Simulation summary

VTbDyB2 (#62) by DFT (PBE) -> volume 18.5 Å³/atom
ordered InSb0.5As0.5 (#25) by PET-OMAD-S+D3(BJ) (machine-learned potential) -> volume 30.3 Å³/atom
rhombohedral perovskite AlBiO3 by PET-MAD-S 1.6 (machine-learned potential) -> volume 11.1 Å³/atom
Zr2N2O (I4/mmm) by DFT (PBEsol) (remark: doubtful) -> volume 17.4 Å³/atom
Fe3CoPd4Ni4 (Pmm2), -1.6% biaxial strain in the (001) plane by MACE-MPA-0 (machine-learned potential) -> volume 12.7 Å³/atom
MgSnN2 (magnesium tin nitride) (#156) by DFT (r2SCAN) -> volume 14.0 Å³/atom
Fe2BiLaO6 (#146), ε_biax = -1.6% in the (0001) plane by DFT (r2SCAN) -> volume 12.2 Å³/atom
Nb3ZrSi4 (#25) by PET-OMat-S (machine-learned potential) -> volume 16.7 Å³/atom
Cd3PbS4 (Pm-3m) by DFT (r2SCAN) -> volume 21.9 Å³/atom
Ge2ZrSiO6 (#38) by DFT (r2SCAN) -> volume 12.7 Å³/atom
cubic perovskite strontium cobaltite (#221), ε_biax = -1% in the (001) plane by DFT (PBEsol) -> volume 10.7 Å³/atom [expt.: unstrained SrCoO3 (Pm-3m): volume 11.23 Å³/atom (diffraction)]
CoFeCeGe2 (#119), ε_biax = +2% in the (001) plane by PET-OMat-S (machine-learned potential) -> volume 16.9 Å³/atom